Simulation summary

Q: What does r2SCAN meta-GGA give for Hf3Fe2Ni intermetallic (P4/mmm) (+2% [100] uniaxial strain)?
A: The softest optical mode frequency at q = 0 (negative if unstable) is 66.52 cm-1.

Task: estimate the PET-OMat-S (machine-learned potential) result for cobalt palladium silicide (Co3PdSi4) (R3).
Answer: cell volume per atom 11.7 A^3/atom

Task: estimate the r²SCAN+D3(BJ)-ATM result for Ba3NbO9SrTa (P3m1) (remark: doubtful).
Answer: harmonic mean of the directional hole effective masses 1.858 m_0

Task: estimate the r²SCAN+SOC result for Zr5Ru3 intermetallic (P4/mmm).
Answer: electronic density of states near the Fermi level (within about 0.2 eV) 0.654 states/eV per atom

Q: What does r2SCAN meta-GGA give for IrAgCu2Al4 intermetallic (Cmm2)?
A: The cell volume per atom is 13.9 A^3/atom.

Q: What does PET-OMat-S (machine-learned potential) give for GdGaAl3 intermetallic (Fmm2)?
A: The maximum zone-centre vibrational frequency of the computational cell is 372.9 cm-1.

Q: What does DFT-LDA give for BaCdOSe (P6_3mc) ((0001) in-plane biaxial strain of +1.5%) (remark: without LO-TO splitting)?
A: The highest Γ-point phonon frequency is 514 cm-1.

Task: estimate the HSE06 hybrid DFT result for PdPt5Cu2 intermetallic (I4/mmm).
Answer: heat of formation -0.16 eV atom⁻¹

Q: What does HSE06 hybrid DFT give for MgPbZnSe3 (P3m1)?
A: The calculated smallest valence-to-conduction band gap at the same k-point is 2.043 eV.

Q: What does r²SCAN+D3(BJ) give for hafnium platinum sulfide (HfPt3S8) (P-3m1) ((0001) in-plane biaxial strain of -1.5%)?
A: The softest optical mode frequency at q = 0 (negative if unstable) is 20.95 cm-1.

Task: estimate the DFT (PBEsol) result for titanium nickel phosphide (TiNiP) (P6_3/mmc).
Answer: heat of formation -1.00 eV atom⁻¹

Task: estimate the TASK result for foordite Nb2O6Sn ((001) in-plane biaxial strain of -1.5%).
Answer: calculated electronic band gap 2.27 eV
Measurements on unstrained Nb2O6Sn (C2/c) find a band gap of 2.4 eV.

Task: estimate the PET-OMAD-S (machine-learned potential) result for C3Ge2Si4Sn (Cm).
Answer: cell volume per atom 14.9 A^3/atom

Task: estimate the r2SCAN meta-GGA result for ordered Mg0.6Zn0.1Cd0.3 (Cm).
Answer: avg. distance from Zn to its 10 NNs 2.919 angstrom and avg. distance from Cd to its 10 NNs 2.974 angstrom

Q: What does PBEsol+U give for molybdenum ruthenium iridium oxide (MoRuIrO6) (P3m1) ((0001) in-plane biaxial strain of +0.5%)?
A: The magnetic moment is 0.22 μB per atom.

Q: What does r2SCAN meta-GGA give for BaRh2Sn intermetallic (R-3m)?
A: The heat of formation is -0.50 eV atom⁻¹.

Task: estimate the DFT (PBEsol) result for AuLuOSe (Cmme) (remark: doubtful).
Answer: harmonic mean of the directional hole effective masses 0.231 m_0

Task: estimate the PET-OMAD-S (machine-learned potential) result for Sc3MgGa2 intermetallic (P4/mmm).
Answer: VRH shear modulus G 32.74 GPa, E_VRH 83.63 GPa, elastic stiffness c11 89.79 GPa, elastic stiffness c12 53.28 GPa, elastic stiffness c13 55.43 GPa and elastic stiffness c33 65.22 GPa

Task: estimate the DFT (PBEsol) result for YTiRuAg intermetallic (P4mm) (in the unit cell of YScRuAg).
Answer: intrinsic resistivity at 300 K 43.3 micro-ohm cm

Task: estimate the r²SCAN+D3(BJ) result for BrF5 (Cmc2_1) (at p = 4.5 GPa).
Answer: calculated smallest valence-to-conduction band gap at the same k-point 4.019 eV

Task: estimate the PET-MAD-S 1.6 (machine-learned potential) result for barium lanthanum zinc selenide (BaLa2ZnSe5) (I4/mcm).
Answer: cell volume per atom 27.4 A^3/atom

Task: estimate the HISS result for K2NiO2S2Sr2 (I4/mmm) (in the unit cell of Sr2K2NiO2Se2) (remark: doubtful).
Answer: calculated electronic band gap 2.18 eV

Task: estimate the r2SCAN meta-GGA result for W2IrRu intermetallic (P4/mmm).
Answer: intrinsic resistivity at 300 K 12.4 micro-ohm cm

Q: What does HSE06 hybrid DFT give for TiNbRu3Ga (Amm2) (+1.5% uniaxial strain along [001])?
A: The electronic density of states near the Fermi level (within about 0.2 eV) is 0.105 states/eV per atom, the elastic strain energy is 3.197 meV/atom and the σ_uniaxial (tensile > 0) is 4.733 GPa.